At the r2SCAN level, PbCd5S2Se4 [Cm] shows a cell length a of 18.82 Å, a unit cell dimension b of 4.304 Å and a unit cell dimension c of 8.748 Å.

According to PBEsol, Al2Co2Ti [I4/mmm, #139] has a cell length a of 2.749 Å and a unit cell dimension c of 17.19 Å.

According to r2SCAN, PtPdTe2Se2 [P21/c] has a cell length a of 6.449 Å, a unit cell dimension b of 6.397 Å and a unit cell dimension c of 6.461 Å.

According to r2SCAN, a Zr atom occupying an Y lattice site (Zr_Y) (14-fold site) in In2NiY6 [P-62m, #189] (1 out of 18) has a cell length a of 8.724 Å, a unit cell dimension c of 3.741 Å, an average of the 2 shortest interatomic distances from the doping site of 2.550 Å and a lattice volume change on a per-atom basis of -1.193 %.

At the r2SCAN level, a Sn atom occupying a Ga lattice site (Sn_Ga) (site 1 of 2) in Ga2Ir2Fe2TiHf [P-4m2, #115] (1 out of 8) (remark: doubtful) shows a cell length a of 4.305 Å, a unit cell dimension c of 6.142 Å, an average of the 8 shortest interatomic distances from the doping site of 2.722 Å and a lattice volume change on a per-atom basis of 2.599 %.

According to r2SCAN, an In atom occupying a Mg lattice site (In_Mg) (next to 4 Se) in CdMgSSe [P3m1, #156] (1 out of 8) has a cell length a of 4.214 Å, a unit cell dimension c of 13.67 Å, an average of the 4 shortest interatomic distances from the doping site of 2.699 Å and a lattice volume change on a per-atom basis of 1.783 %.

At the PBEsol level, a Ga atom occupying a Si lattice site (Ga_Si) in CaIrO3-type MgSiO3 (1 out of 6) shows a cell length a of 2.731 Å, a unit cell dimension b of 9.187 Å, a unit cell dimension c of 6.719 Å, an average of the 6 shortest interatomic distances from the doping site of 1.958 Å and a lattice volume change on a per-atom basis of 3.025 %.

At the r2SCAN level, Ir substituting for Co in Co2HfSi2 [I4/mmm] (1 in 10) shows a cell length a of 3.725 Å, a unit cell dimension c of 9.592 Å, an average of the 4 shortest interatomic distances from the doping site of 2.314 Å and a lattice volume change on a per-atom basis of 1.876 %.

At the r2SCAN level, Zn6Cr [I4/mmm, #139] shows a cell length a of 5.327 Å and a unit cell dimension c of 7.535 Å.

According to PBEsol, a Ce atom occupying a Zr lattice site (Ce_Zr) in AlB2-type ZrB2 (1 out of 8) has a cell length a of 3.173 Å, a unit cell dimension c of 3.580 Å, an average of the 12 shortest interatomic distances from the doping site of 2.607 Å and a lattice volume change on a per-atom basis of 3.249 %.

At the r2SCAN level, CrBa3N3 [P63/m, #176] shows a cell length a of 8.342 Å, a unit cell dimension c of 5.443 Å, a D_calc of 5.123 g/cm3, a mean nearest-neighbour (NN) spacing of 2.180 Å and a minimum nearest-neighbour distance of 1.711 Å. As measured, CrBa3N3 (P63/m) has a = 8.201, c = 5.497 Å (single crystal, single-crystal X-ray diffraction).

According to PBEsol, a Lu atom occupying a Pu lattice site (Lu_Pu) in PuTe [Fm-3m, #225] (1 out of 16) has a cell length a of 6.160 Å, an average of the 6 shortest interatomic distances from the doping site of 3.033 Å and a lattice volume change on a per-atom basis of -0.606 %.

At the r2SCAN level, a Bi atom occupying a Sr lattice site (Bi_Sr) in Ca3SrO4 [Pm-3m, #221] (1 out of 4) shows a cell length a of 4.890 Å, an average of the 6 shortest interatomic distances from the doping site of 2.392 Å and a lattice volume change on a per-atom basis of -0.675 %.

At the r2SCAN level, a Mg atom occupying a Nb lattice site (Mg_Nb) in A15 SnNb3 [Pm-3n, #223] (1 out of 24) shows a cell length a of 5.310 Å, an average of the 14 shortest interatomic distances from the doping site of 3.130 Å and a lattice volume change on a per-atom basis of 0.343 %.

At the r2SCAN level, Ta substituting for Y in 2H-YCuO2 [P63/mmc] (1 in 8) shows a cell length a of 3.527 Å, an average of the 6 shortest interatomic distances from the doping site of 2.080 Å and a lattice volume change on a per-atom basis of -1.890 %.

At the r2SCAN level, Ti3W5 [C2/m] shows a cell length a of 10.05 Å, a unit cell dimension b of 3.167 Å and a unit cell dimension c of 8.997 Å.

According to r2SCAN, Cu3Ti2 [I4/mmm, #139] has a cell length a of 3.099 Å, a unit cell dimension c of 14.21 Å, a D_calc of 6.968 g/cm3, a mean nearest-neighbour (NN) spacing of 2.587 Å and a mean nearest-neighbour (NN) distance of copper for a coordination number of 14 of 2.777 Å. Experimentally, it has a = 3.13, c = 13.95 Å.

At the r2SCAN level, Ge substituting for Ni in CuAl2-type Ta2Ni [I4/mcm] (12.5% Ge) shows a cell length a of 6.206 Å, a unit cell dimension c of 4.865 Å, an average of the 10 shortest interatomic distances from the doping site of 2.639 Å and a lattice volume change on a per-atom basis of 1.040 %.

According to r2SCAN, a vanadium atom occupying a Ti lattice site in NiAs-type TiSe (1 out of 18) has a cell length a of 3.426 Å, a unit cell dimension c of 6.716 Å, an average of the 6 shortest interatomic distances from the doping site of 2.567 Å and a lattice volume change on a per-atom basis of -0.483 %.

At the r2SCAN level, a B atom occupying a Ge lattice site (B_Ge) (site 1 of 7) in Sn5Ge7 [P3m1, #156] (1 out of 21) shows a cell length a of 4.217 Å, a unit cell dimension c of 21.17 Å, an average of the 4 shortest interatomic distances from the doping site of 2.210 Å and a lattice volume change on a per-atom basis of -2.471 %.

At the PBEsol level, SnAu8 [I4/mmm, #139] shows a cell length a of 8.807 Å, a unit cell dimension c of 4.083 Å, a D_calc of 17.77 g/cm3, a mean nearest-neighbour (NN) spacing of 2.893 Å and a minimum nearest-neighbour distance of 2.883 Å.

At the r2SCAN level, a Ru atom occupying an Y lattice site (Ru_Y) in BiY2O2 [I4/mmm, #139] (1 out of 10) shows a cell length a of 3.853 Å, a unit cell dimension c of 13.66 Å, an average of the 4 shortest interatomic distances from the doping site of 2.022 Å and a lattice volume change on a per-atom basis of 0.494 %.

At the PBEsol level, K4Na2PBi [Amm2, #38] shows a cell length a of 10.64 Å, a unit cell dimension b of 5.454 Å, a unit cell dimension c of 9.436 Å, a D_calc of 2.683 g/cm3, a mean nearest-neighbour (NN) spacing of 3.255 Å and a mean nearest-neighbour (NN) distance of bismuth for a coordination number of 3 of 3.147 Å.

According to r2SCAN, W7MoNb13Hf7C21 [R3, #146] has a cell length a of 8.304 Å and a unit cell dimension c of 30.54 Å.